r2SCAN run on δ-MoN [P63mc], at 10 GPa finished: density of states within about 0.4 eV of the Fermi level = 0.358 states/eV per atom
HSE06+D4 run on In₇As₆Sb [No. 160] finished: calculated band gap = 0.0 eV
PBE run on CeMg [Pm-3m], +0.8% uniaxial strain along [001] (remark: doubtful) finished: density of states within about 0.2 eV of the Fermi level = 2.849 states/eV per atom
r2SCAN run on BaSrZrTiO₆ [No. 216] finished: lattice constant a = 8.129 Å, density = 5.688 g/cm³, mean distance to the nearest neighbour = 2.166 Å, shortest distance from O to its first shell of neighbours = 1.974 Å, longest distance from O to its first shell of neighbours = 2.091 Å
PBE run on Cu2PbO2 [C2/c] finished: volume = 16 Å³ per atom [observed: volume = 15.08 Å³/atom (diffraction)]
CHGNet 0.3.0 (machine-learned potential) run on CaTaNb₂O₆ [No. 38] finished: volume = 12 Å³ per atom
PBEsol run on Ge₂SiN₄ [No. 11], uniaxial [100] strain of +1% finished: calculated band gap = 2.7 eV
PBE run on KLiH₂O₂ [No. 38] finished: lattice constant a = 3.746 Å, lattice constant b = 3.820 Å, lattice constant c = 10.75 Å, density = 1.728 g/cm³, mean distance to the nearest neighbour = 1.368 Å
optB88-vdW run on Ti₂N₂ClBr [No. 25] finished: mean electron effective mass = 0.36 electron masses
PBE run on Na₇AgB₄O₁₀ [No. 1] finished: formation energy = -2.0 eV per atom
PET-MAD-S 1.6 (machine-learned potential) run on AgIn₂ [No. 12] (remark: doubtful) finished: volume = 23 Å³ per atom [observed: AgIn2 (I4/mcm): volume = 22.17 Å³/atom (diffraction)]
PBE+D3(BJ) run on Hg₃S₂Se [No. 5], -1% biaxial strain parallel to (001) finished: longest distance from S to its first shell of neighbours = 2.426 Å, strain normal to the (001) plane = 0.713 %